DFT results

Cr2W2O9 (space group R-3c); DFT-HSE06; calculated Eg^dir: 2.87 eV
FeNiSe4 (space group P2/m, no. 10); DFT-r2SCAN; calculated Eg^dir: 0.34 eV; calculated band gap with SOC: 0.07 eV
AsCdRb (space group P4/nmm, no. 129); DFT-HSE06; calculated Eg^dir: 0.90 eV; calculated band gap with SOC: 0.72 eV
anatase (O2Ti); DFT-HSE06; calculated Eg^dir: 3.99 eV [experiment: smallest direct gap 3.98 eV (anatase, experiment quoted from earlier work)]
F6NaSb (space group R-3, no. 148); DFT-HSE06; calculated Eg^dir: 7.82 eV
NaTh2AgSb2O2 (space group P-4m2); DFT-HSE06; calculated Eg^dir: 0.68 eV
F2Mg (space group P-6m2, no. 187); DFT-HSE06; calculated Eg^dir: 8.05 eV [experiment: F2Mg (P42/mnm): band gap 12.4 eV (reflectance)]
As4Ca3Ga3 (space group C2/m, no. 12); DFT-r2SCAN; calculated Eg^dir: 0.58 eV
BBiCrPTe6 (space group R-3, no. 148); r²SCAN+rVV10; calculated Eg^dir: 0.84 eV
CNCl (space group Pmmn); HSE06+D3; calculated Eg^dir: 7.39 eV; density: 1.66 g/cm³; signed distance to the hull of all other phases (positive above): 486 meV atom⁻¹
SnP2S7 (space group Aea2); r²SCAN+rVV10; calculated Eg^dir: 1.60 eV
P4Sn3Zn3 (space group P-1, no. 2); r²SCAN+rVV10; calculated Eg^dir: 0.65 eV
CaCuMnSe4Zn (space group Pm, no. 6); DFT-r2SCAN; calculated Eg^dir: 0.44 eV
GeMnSb2 (space group I-42d, no. 122); DFT-HSE06; calculated Eg^dir: 1.51 eV; calculated band gap with SOC: 0.92 eV
Al2CaMnO6 (space group P21/c, no. 14); r²SCAN+U; calculated Eg^dir: 2.26 eV
Cs9I11Mg (space group P63, no. 173); DFT-HSE06; calculated Eg^dir: 2.73 eV